Computed values

Within GGA-PBEsol, ordered Mg0.5Cd0.5O (R3m) (under 4 GPa) (remark: doubtful) is found to have a static dielectric constant of 8.3.

Within HSE12, FrRuCl2F4 (P-1) (remark: not the ground state; doubtful) is found to have a hole mass (harmonic mean over directions) of 2.138 m_e.

Within TM, KGaH2 (Cmcm) is found to have a volume of 17.3 Å³ per atom.

Within r²SCAN, LaRu2Si2N (I4/mmm) is found to have a volume of 16.0 Å³ per atom.

Within r²SCAN, ZrNbTa2Ge2 (P4mm) is found to have a volume of 17.9 Å³ per atom.

Within r2SCAN+SOC, InGaAlPAs2 (Cm) (remark: doubtful: it includes the strain energy of another functional's geometry) is found to have an energy of mixing from Ga2AlPAs2 and In2AlPAs2 in the Cm structure of 2.632 meV/atom.

Measurements on unstrained CuAlS2 (I-42d) find a volume of 18.38 Å³/atom (diffraction). Within MACE-MPA-0+D3(BJ) (machine-learned potential), CuAlS2 (P63/mmc) (+1.2% axial strain in the [11-20] direction) is found to have a volume of 18.1 Å³ per atom.

Pb4CaTe5 (I4/mmm) was studied in r2SCAN+SOC, where its electron effective mass equals 0.07 electron masses.

TaNb2Si3C6 (P3m1) was studied in PBEsol+DMFT, where its largest lasting moment of a d shell in the paramagnet equals 0.105 μB, its largest instantaneous moment of a d shell equals 1.625 μB and its mass enhancement of the quasiparticles equals 1.044.

Within GGA-PBEsol, In6WO12 (R-3) (-3% equibiaxial strain in (0001)) is found to have a static dielectric constant of 33.1.

CdSnO3 (Cmcm) was studied in HSE, where its formation energy equals -1.37 eV per atom.

SnGe4SSe4 (R3m) was studied in vdW-DF3-opt1, where its theoretical smallest direct gap equals 0.264 eV.